DFT results

LiIrGa2 (Fm-3m)
functional: r2SCAN+rVV10
mass per unit volume: 10.37 g/cm^3
ΔE vs. competing phases: -13 meV per atom
cohesive energy (E_coh): 4.35 eV atom⁻¹
total density of states (TDOS) at E_F: 0.35 per eV per atom

Dy2O2(O2) (C2/m), (001) face
functional: DFT-r2SCAN
surface energy: 1.09 J m-2

InGa15As16 (P3m1)
functional: DFT-HSE06
calculated band gap: 1.21 eV

SrEr2Te4 (R-3m)
functional: r2SCAN+rVV10
G: 17 GPa
Young's modulus of elasticity: 43 GPa

AgCrTe2 (R-3m)
functional: r2SCAN+rVV10
mean atomic volume: 23.8 Å³/atom

Cr3Nb9S16 (C2/m)
functional: DFT-r2SCAN
remark: the magnetic order is undecided
total magnetic moment per atom: 0.19 μ_B/atom

Ba9Ge4O (I4/m)
functional: DFT-r2SCAN
total magnetic moment per atom: 0.00 μ_B/atom

TlScO3 (Ibca), compare: mixture
functional: RPBE
electronic band gap from the Hammer–Hansen–Nørskov (RPBE) functional: 0.99 eV

Cs8BaNi5Te10 (Cm)
functional: r2SCAN+rVV10
G: 10 GPa
Young's modulus of elasticity: 27 GPa

Sr3Te2S (P-3m1), (01-12) surface
functional: r2SCAN+rVV10
surface energy: 0.44 J m-2

CuBe2P2N5 (Cmc2_1), (100) face
functional: DFT-r2SCAN
valence band maximum below the vacuum level: 4.60 eV

KInTe2 (P-4m2)
functional: DFT-HSE06
calculated direct band gap: 1.44 eV

TiMoC2 (P6_3/mmc)
functional: DFT-r2SCAN
K_0: 317 GPa

WMo2Se6 (Cmcm)
functional: DFT-r2SCAN
K_0: 36 GPa

nickel orthosilicate spinel
functional: B3LYP
maximum atomic magnetic moment μ_max: 1.69 μ_B
μ_0M: 0.00 T
energy of the lowest non-ferromagnetic order relative to the ferromagnetic state: -1 meV per magnetic atom
experiment: Ni2SiO4 (Pnma): ordered moment = 2.08 μB (for Ni, 2 K, neutron powder diffraction)

Fe2Pd7 (P-31m)
functional: DFT-r2SCAN
K_0: 179 GPa

MgRh3B (Pm-3m), (210) face
functional: r2SCAN+rVV10
surface energy: 2.39 J m-2

W10S19 (Pmc2_1)
functional: r2SCAN+rVV10
total magnetic moment per atom: 0.00 μ_B/atom

In5P18 (P3m1)
functional: r2SCAN+rVV10
total magnetic moment per atom: 0.00 μ_B/atom

Zn2Sn3Ta2O13 (P-1)
functional: DFT-r2SCAN
calculated band gap: 2.96 eV

Sc2CuAl3 (R-3m), (11-23) face
functional: DFT-r2SCAN
work function Φ: 3.89 eV

Li2MgCl4 (Fd-3m), (110) face
functional: DFT-r2SCAN
surface energy: 0.31 J m-2

Li2Ag4Ca3Mg3F18 (P4/mbm)
functional: r2SCAN+rVV10
G: 37 GPa
Young's modulus of elasticity: 98 GPa

Tl3Ru4O14 (C2)
functional: DFT-r2SCAN
mean atomic volume: 12.6 Å³/atom